Calculated properties

At the r2SCAN+rVV10 level, wurtzite aluminum antimonide shows a volume of 29.2 Å³/atom. When AlSb (F-43m) is measured, the volume is 28.86 Å³/atom (diffraction).